Formula	Symmetry	lab value	Theory	Remark	Result
α-lanthanum(III) sulfide	-	a = 7.66, b = 4.22, c = 15.95 Å (diffraction, on the paper's own axes)	BEEF-vdW	-	lattice constant a 7.662 Å; lattice constant b 4.172 Å; lattice constant c 15.977 Å
rock-salt europium(II) telluride	Fm-3m	-	optB86b-vdW	-	net moment 3.50 μB per atom
AlB2-type scandium diboride	-	a = 3.146, c = 3.518 Å (hexagonal)	revTPSS	-	lattice constant a 3.132 Å; lattice constant c 3.493 Å
CdP4	P21/c	-	PBE	-	energy of formation -0.10 eV per atom
Magnéli phase W10O29	-	-	r²SCANh	-	net moment 0.00 μB per atom
tetragonal thallium selenide iodide	P4/mnc	volume 37.04 Å³/atom (diffraction)	r²SCAN+rVV10	-	volume 36.7 Å³ per atom
scheelite strontium tungsten oxide	I41/a	static permittivity 8.6 (powder, microwave permittivity measurement)	r²SCAN+D4	-	static permittivity 8.7
orthorhombic sulfate of potash	-	-	r²SCAN+D4	the highest polar mode's	TO phonon at Γ 1168 cm⁻¹
grossular garnet Ca3Al2Si3O12	-	a = 11.851 Å (grossular, synthetic)	PBEsol	-	lattice constant a 11.839 Å
alpha-Ti	P63/mmc	bulk modulus 106 GPa (298 K)	HSEsol	-	bulk modulus 133 GPa
niggliite (PtSn)	-	volume 19.91 Å³/atom (diffraction)	r²SCAN	-	volume 20.3 Å³ per atom
chalcopyrite CuInS2	I-42d	volume 21.20 Å³/atom (diffraction)	LAK	-	volume 22.3 Å³ per atom
chernovite (yttrium orthoarsenate)	-	volume 12.40 Å³/atom (diffraction)	HSE06+D3	-	volume 12.8 Å³ per atom
cattierite (cobalt disulphide)	-	ordered moment 0.882 μB (pyrite type, single crystal, for Co, 20 K, unpolarised neutron diffraction)	r²SCANh	-	spin moment of Co 1.18 μB
chalcopyrite TlCuSe2	-	formation enthalpy -97.2 kJ/mol (298 K, EMF)	r²SCAN, corrected for spin-orbit coupling	-	energy of formation -0.30 eV per atom
monoclinic digallium triselenide	-	Ga2Se3 (phase not stated): formation enthalpy -405.85 kJ/mol (298 K)	r²SCANh	-	energy of formation -0.74 eV per atom
rock-salt tin monotelluride	-	zone-centre TO phonon 3.2 meV (rock salt, 4 K)	r²SCAN+rVV10	negative for an imaginary frequency, so the structure is unstable in this method; without LO-TO splitting	top optical phonon -32 cm⁻¹
tetragonal Tl4PbTe3	I4/mcm	-	r²SCAN, corrected for spin-orbit coupling	-	energy of formation -0.34 eV per atom
LuNi2B2C	I4/mmm	C11 293.9 GPa (77 K, ultrasonic phase method), C12 163.4 GPa (77 K, ultrasonic phase method)	optB86b-vdW	-	isotropic shear modulus 75.8 GPa; isotropic Young's modulus 202 GPa; isotropic Poisson's ratio 0.329; elastic constant C11 284 GPa; elastic constant C12 169 GPa; elastic constant C13 138 GPa
tetragonal Mn3Ta2O8	I41/a	-	PBEsol	-	energy of formation -2.15 eV per atom
ZnCr2Se4	Fd-3m	-	r²SCAN	-	volume 20.9 Å³ per atom
triclinic ruthenium tetraphosphide	-	volume 15.44 Å³/atom (diffraction)	r²SCAN+D3	-	volume 15.4 Å³ per atom
Heusler Ru2MnGe	-	a = 5.985 Å (L21, 298 K)	revTPSS	-	lattice constant a 5.934 Å
cubic barium titanium oxide	-	volume 13.61 Å³/atom (diffraction)	PET-OMATPES (a learned potential that was trained on r²SCAN), at its own relaxed structure and not DFT's	-	volume 12.8 Å³ per atom